{"compound": "half-Heusler NiTiSb", "method": "LDA", "E_f [eV per atom]": -0.58}
{"compound": "SnBa", "space_group": "Cmcm, orthorhombic", "method": "LDA", "DOS near EF (about ±0.2 eV) [states/eV per atom]": 0.387, "avg. Fermi velocity vF [10⁵ m/s]": 3.181}
{"compound": "chalcopyrite CuGaS2", "space_group": "I-42d", "lab value": "volume 18.72 Å³/atom (diffraction)", "method": "PET-OMAD-S (machine-learned potential)", "volume per atom [Å^3/atom]": 18.3}
{"compound": "delafossite RhCuO2", "space_group": "R-3m, rhombohedral", "system": "+1.6% equibiaxial strain in (0001)", "method": "optB88-vdW", "calculated minimum direct band gap [eV]": 1.101}